DFT results

[DD-r2SCANH] rhombohedral Co1 Ir3 Sb4 Te4 [R3, #146]: calculated minimum direct band gap = 1.273 eV
[MACE-MPA-0 (machine-learned potential)] cubic Co1 P1 Rh1 [F-43m, #216] (remark: without LO-TO splitting): top zone-centre optical mode = 353 1/cm
[MACE-MPA-0 (machine-learned potential)] trigonal Ag1 Cl6 Ir1 K2 [P-3m1, #164], uniaxially strained by -0.5% along [1-100]: elastic strain energy = 0.041 meV per atom, tension-positive uniaxial stress = -0.093 GPa
[DFT (r2SCAN)] Be2Sn2P3As [C2], +1.2% biaxial strain in the (001) plane: lattice parameter a = 12.39 Å, lattice parameter b = 5.524 Å, c-axis length = 5.428 Å, density = 4.229 g cm⁻³, avg. NN distance rNN = 2.298 Å, shortest As–neighbor distance in the first coordination shell = 2.286 Å
[hybrid DFT (HSE06)] rhombohedral ordered AlAs0.4Sb0.6 [R3m, #160]: calculated energy gap = 1.31 eV
[DFT (PBEsol)] Na2LiInBr2Cl4 [P1] (remark: without LO-TO splitting): top zone-centre optical mode = 273 1/cm
[rVV10] trigonal ordered PtSe0.75S1.25 [P3m1, #156]: minimum optical phonon frequency ω_min at the Γ point (imaginary modes negative) = 101.1 1/cm
[DFT (PBEsol)] tetragonal Cu1 Hf1 Pd2 [I4/mmm, #139]: room-temperature resistivity = 9.9 μΩ·cm
[GAM] Hg4SSe2Te [P-4m2]: ΔEf = -0.02 eV/atom
[hybrid DFT (HSE06)] orthorhombic Ir1 O4 Pd1 [Cmmm, #65], under biaxial strain of +2.25% in the (001) plane: calculated energy gap = 0.00 eV
[PET-OMat-S (machine-learned potential)] triclinic F6 Ge1 Mn1 [P-1, #2]: mean atomic volume = 13.9 Å³ per atom
[HSE06+BSE] GeSiO4 [Cmmm], +1.6% biaxial strain in the (010) plane, other dimensions held: 589 nm refractive index with excitonic contributions included = 1.962
[PET-MAD-S 1.6 (machine-learned potential)] trigonal Cd4 Se1 Sn2 Te5 [P3m1, #156], fixed Sn2Ge4SeTe5 cell (remark: without LO-TO splitting): top zone-centre optical mode = 135 1/cm
[hybrid DFT (HSE06)] monoclinic Ag3 Ga1 In2 O6 [C2/m, #12]: highest Γ-point phonon frequency of the simulation cell = 636.3 1/cm, AgInO2–AgGaO2 mixing energy (R-3m endmembers as reference) = 13.93 meV per atom
[DFT (PBEsol)] cubic In1 Li1 Rh2 [Fm-3m, #225]: ΔEf = -0.26 eV/atom
[DFT (PBEsol)] antifluorite Li2Te [Fm-3m], -1% biaxial strain in the (001) plane: minimum optical phonon frequency ω_min at the Γ point (imaginary modes negative) = 264.4 1/cm, average ε∞ = 5.089, direction-averaged n(0) = 2.256, optical birefringence (extraordinary minus ordinary) = 0.008
[MS0] cubic Al3 B1 N4 [P-43m, #215]: calculated energy gap = 4.03 eV
[HISS] orthorhombic In1 Li1 S1 Se1 [I212121, #24], uniaxially strained by +3% along [100]: calculated energy gap = 3.30 eV
[DFT (r2SCAN)] In2Si2O7 [Fd-3m] (remark: without LO-TO splitting): top zone-centre optical mode = 844 1/cm; vs measured: In2Si2O7 (C2/m): highest zone-centre phonon = 1175 cm⁻¹ (infrared spectroscopy)
[DFT (PBEsol)] tetragonal Ag1 As1 Hg1 O4 [I-4, #82] (remark: doubtful: two programs disagree under PBEsol): ΔEf = -0.65 eV/atom
[DFT (r2SCAN)] Cu2SiO4 [I-42d], +1.6% biaxial strain in the (001) plane: mean density of states in a window of roughly ±0.4 eV centred on EF = 0.422 states/eV per atom, spin polarisation of the electronic states near the Fermi level = -75.62 %, largest local magnetic moment (spin contribution) = 0.710 μB, elastic strain energy = 0.839 meV per atom
[DFT (PBEsol)] Ge6S2SeTe3 [C2/m]: minimum optical phonon frequency ω_min at the Γ point (imaginary modes negative) = -98.49 1/cm
[PET-OMat-S (machine-learned potential)] B4 MgSe, under biaxial strain of -4.5% in the (10-10) plane (remark: without LO-TO splitting): top zone-centre optical mode = 294 1/cm
[PET-OMat-S (machine-learned potential)] hexagonal Au1 C2 Sb1 Ti4 [P-6m2, #187]: Voigt–Reuss–Hill shear modulus = 63.82 GPa, isotropic Young's modulus in the Voigt–Reuss–Hill (VRH) scheme = 166.2 GPa, C11 = 228.3 GPa, C12 = 94.86 GPa, C13 = 95.61 GPa, C33 = 233.5 GPa